Computed values

## Sb2SeTe2, atomically thin sheet, +1% in-plane biaxial strain
GLLB-SC results
theoretical band gap: 1.34 eV

## B1 SrO
GW (G0W0@PBE) results
theoretical band gap: 4.90 eV
measured: band gap 5.8 eV

## NaLiNb2O6 (space group R3), -3% uniaxial strain along [0001]
DFT (LDA) results
theoretical band gap: 3.03 eV

## trigonal Zn2SSe (space group P3m1, no. 156)
HSE06@PBE results
theoretical band gap: 2.39 eV

## h-TiAl2, uniaxial [001] strain of +1.5%
WC results
theoretical band gap: 0.00 eV

## cubic CsSnBr3 (space group Pm-3m), +1.6% biaxial strain in the (001) plane
hybrid DFT (HSE06) results
theoretical band gap: 1.18 eV

## Li2MgSi2O6 (space group R-3)
HSE06@PBE results
theoretical band gap: 5.29 eV

## tetragonal RhNiCuAl3 (space group P4mm, no. 99)
DFT (r2SCAN) results
theoretical band gap: 0.00 eV

## monoclinic Ge11Si (space group Cm, no. 8), biaxial ε∥ = +1%, (010) plane
GFN1-xTB (tight binding) results
theoretical band gap: 0.00 eV

## rhombohedral MgHgSeTe (space group R3m, no. 160)
hybrid DFT (HSE06) results
theoretical band gap: 1.02 eV

## hexagonal Mn2SSe (space group P-6m2, no. 187)
DFT (LDA) results
theoretical band gap: 0.00 eV

## tetragonal Hf3ZrO8 (space group P-4m2, no. 115), biaxial ε∥ = -2%, (001) plane
DFT (PBE) results
theoretical band gap: 4.46 eV

## Y2CdS4 thiospinel, biaxial ε∥ = -3%, (001) plane
DFT (LDA) results
theoretical band gap: 0.76 eV

## hexagonal Ba3N (space group P63/mcm, no. 193), uniaxial [0001] strain of +1%
DFT (PBE) results
theoretical band gap: 0.00 eV
measured: unstrained Ba3N (P63/mcm): band gap 0 eV (metallic, no gap)

## tetragonal Ag2GaAlS4 (space group I-4, no. 82)
DFT (r2SCAN) results
theoretical band gap: 1.97 eV

## monoclinic AgAuNi4Sn4 (space group Pm, no. 6), uniaxial [010] strain of -1.2%
DFT (LDA) results
theoretical band gap: 0.00 eV

## wurtzite ZnS (space group P63mc)
DFT (PBE) results
theoretical band gap: 2.42 eV
measured: band gap 3.91 eV (2H, 2 K, gap at Gamma)

## orthorhombic BN (space group Fmm2, no. 42), biaxial ε∥ = -1.2%, (010) plane
HSE06@PBE results
theoretical band gap: 4.68 eV
measured: unstrained BN (hexagonal, P63/mmc): band gap 6.4 eV (approximate)

## tetragonal Sr2RuNbO6 (space group P4/mmm, no. 123), biaxial ε∥ = -1.5%, (001) plane
DFT (PBE) results
theoretical band gap: 0.00 eV

## hexagonal WMoS4 (space group P-6m2, no. 187), uniaxial [11-20] strain of +3%
GW (G0W0@LDA) results
theoretical band gap: 1.27 eV
measured: unstrained WMoS4 (alloy, P63/mmc): band gap 1.4 eV (photoluminescence at ambient conditions)

## tetragonal AlPS4 (space group P-42c, no. 112), biaxial ε∥ = +2.4%, (001) plane
GW (G0W0@PBE) results
theoretical band gap: 4.05 eV

## orthorhombic KBiHf2O6 (space group Pmm2, no. 25)
HSE06@PBE results
theoretical band gap: 4.93 eV

## tetragonal HfZrO4 (space group I-4m2, no. 119)
PBE0@PBE results
theoretical band gap: 6.75 eV

## cubic PbZrO3 (space group Pm-3m, no. 221), constrained to the PbTiO3 lattice
DFT (PBE) results
theoretical band gap: 2.48 eV